crystal; symmetry; case; functional; remark; result; experiment
Ba2Sr2Zn; -; film with its surfaces parallel to the (001) planes, about 13 Å thick (on the ordered crystal's own axes); DFT (LDA); -; density of states within about 0.2 eV of the Fermi level 1.134 states/eV per atom; -
Sn3Ge5SeTe7; P1; point defect S_Te (site 2 of 7), 1 in 14; DFT-r2SCAN; doubtful: it includes the strain energy of another functional's geometry; substitution energy -0.18 eV; -
FePd3Cu; Cmcm; (010) surface, 8.9 Å film; DFT-r2SCAN; -; surface energy 1.51 J/m2; -
InGa5P2As4; Pmm2; Sn substituting for Ga (site 1 of 5), 1 in 10; DFT-HSE06; -; "theoretical widest gap near the Fermi level 0.968 eV; theoretical gap between filled and empty levels 0.000 eV"; -
NiCu7; P2/m; neutral Cu vacancy (site 4 of 5), 32-atom cell; optB86b-vdW; -; density of states within about 0.4 eV of the Fermi level 0.464 states/eV per atom; -
GaB3N3P; P3m1; -; PET-OMAD-S (machine-learned potential); -; lowest optical phonon at the zone centre (negative if imaginary) 145.6 cm⁻¹; -
Bi2InS4Cl; C2/m; point defect Pb_Bi, 1 in 6; DFT-r2SCAN; -; "net spin moment of the cell 0.926 μB; largest spin moment on one atom 0.150 μB"; -
HoVO4 (110) surface; I41/amd; 10.0 Å film; DFT-PBEsol; -; electron affinity 6.07 eV; -
SrMgPd2Hg; F222; -; DFT-HSE06; -; density of states within about 0.4 eV of the Fermi level 0.296 states/eV per atom; -
AgGaTe2; I-42d; Au substituting for Ag, 1 in 8; HSEsol; -; "theoretical widest gap near the Fermi level 0.984 eV; theoretical gap between filled and empty levels 0.984 eV"; undoped AgGaTe2 (chalcopyrite, I-42d): band gap 1.35 eV
SrWO4 (010) surface; P2/c; 5.8 Å film; HISS; -; theoretical band gap 7.08 eV; -
zinc-blende BP; F-43m; Cu substituting for B, 3.7% Cu; DFT-HSE06; doubtful: the moment doesn't fit the electron count, so bands are partly filled on this k-mesh; "theoretical widest gap near the Fermi level 0.800 eV; theoretical gap between filled and empty levels 0.000 eV; net spin moment of the cell 1.25 μB; largest spin moment on one atom 0.225 μB"; undoped BP (F-43m): band gap 2.1 eV (indirect)
Y4PtIn3 (110) surface; P4/mmm; 10.0 Å film; DFT-HSE06; doubtful; density of states within about 0.2 eV of the Fermi level 0.482 states/eV per atom; -
rhombohedral KO3I (11-20) surface; -; 6.2 Å film; DFT-r2SCAN; -; ionization energy 6.48 eV; -
La2FeAlO6; I4/m; -; r2SCAN+rVV10; "not the ground state; doubtful"; mean electron mass 2.28 m_e; -
ZrPd5As; P4/mmm; -; optB86b-vdW; -; density of states within about 0.4 eV of the Fermi level 0.374 states/eV per atom; -
RuCoAl2; Pmm2; neutral Al vacancy (next to 6 Al, 2 Co and 6 Ru), 24-atom cell, from the pure elements; DFT-PBEsol; -; defect formation energy 4.42 eV; -
Fe3Sn (10-10) surface; P63/mmc; 9.3 Å film; DFT-HSE06; doubtful: it includes the strain energy of another functional's geometry; surface energy 1.07 J/m2; -
Nb3Sb; Pm-3n; neutral point defect V_Sb, 32-atom cell, Nb-rich; DFT-r2SCAN; -; defect formation energy 4.17 eV; -
AgP3O8 (110) surface; C2/m; 4.1 Å film; r2SCAN+D3(BJ)-ATM; -; ionization energy 7.07 eV; -
CoGaSn; F-43m; -; OFR2; -; density of states within about 0.4 eV of the Fermi level 0.697 states/eV per atom; -
CoPd; P3m1; -; DFT (LDA); -; "density of states within about 0.4 eV of the Fermi level 1.109 states/eV per atom; spin polarisation near the Fermi level -50.76 %; largest spin moment on one atom 1.890 μB"; CoPd (alloy, Fm-3m): ordered moment 2 μB (for Co, neutron diffuse scattering)
Ga7As6Sb; I-4m2; neutral point defect V_Ga (site 4 of 4), 28-atom cell; DFT-r2SCAN; -; "mean outward shift of the defect site's first shell of neighbours -0.087 Å; largest shift of a host atom 0.103 Å"; -
Sc2CoIn (110) surface; P4/mmm; 4.5 Å film; DFT-r2SCAN; -; work function 3.92 eV; -